DFT results

| compound | symmetry | system | theory | remark | result | expt. |
|---|---|---|---|---|---|---|
| Nb2Co3Ge(10-11) surface | P6_3/mmc | - | r2SCAN | - | surface energy 2.55 J/m² | - |
| W31Cd | Fm-3m | - | LDA | - | volume 15.5 Å³/atom | - |
| Ru3Si(102) surface | P4/mmm | - | r2SCAN | - | work function φ 5.12 eV | - |
| chalcopyrite CuBSe2 | I-42d | vanadium incorporated on the B sublattice | r²SCAN, against HSE06's band edges | - | EC − ED 2.05 eV; acceptor level above the VBM 1.75 eV; trap depth of the deepest defect level, relative to the nearest band edge 0.64 eV | - |
| ordered Cd0.25Zn0.75S | I-42m | - | r²SCAN+rVV10 | - | heat of formation -0.92 eV/atom | - |
| LiMgPtAl | F-43m | - | RPA on RPBE's orbitals, for r²SCAN's lowest face | - | γ_RPA 1.12 J/m² | - |
| Fe11Pt5 | P4/mmm | - | r2SCAN | - | formation energy of the most stable exchange antisite pair -0.19 eV | - |
| Ca12Ti11Ge(BO3)24 | P-1 | - | r2SCAN | - | volume 10.4 Å³/atom | - |
| TbMgGa3(150) surface | Cmcm | - | r2SCAN | - | surface energy 0.95 J/m² | - |
| Cu7Au(110) surface | Fm-3m | - | r²SCAN+rVV10 | - | work function φ 4.66 eV | - |
| TiCoNi2(100) surface | Amm2 | - | RPBE | - | DFT (RPBE) adsorption energy for N* -0.48 eV | - |
| SrZn2O3 | Immm | - | r²SCAN, of the electrons alone, at long wavelengths | - | RI 2.036; optical anisotropy Δn 0.041 | - |
| Y3NiRh(100) surface | P2_1/m | - | RPBE | on the second side of (100), O next to Y, H to Ni and Y | RPBE energy barrier for H2O dissociation from the molecularly adsorbed state 0.19 eV; ETS for H2O dissociation in RPBE -0.47 eV; final-state energy EFS for H2O dissociation (adjacent fragments, RPBE) -2.48 eV | - |
| ordered Mg0.75Hg0.25Te | P-43m | As incorporated on the Te sublattice | the study of a defect (r²SCAN+rVV10, along one configuration coordinate) | - | full width at half maximum of the defect emission at 300 K 0.34 eV; HR factor of the defect 13.4 | - |
| KTlGeTe5 | I4/mcm | - | HSE06 | - | calculated direct gap Eg^dir 0.33 eV; calculated band gap including spin-orbit coupling 0.14 eV | - |
| Li2ZnSnS4 | Pc | start: r²SCAN | GW (G0W0@r²SCAN) | - | calculated Eg 3.97 eV | band gap = 2.87 eV (powder, diffuse reflectance) |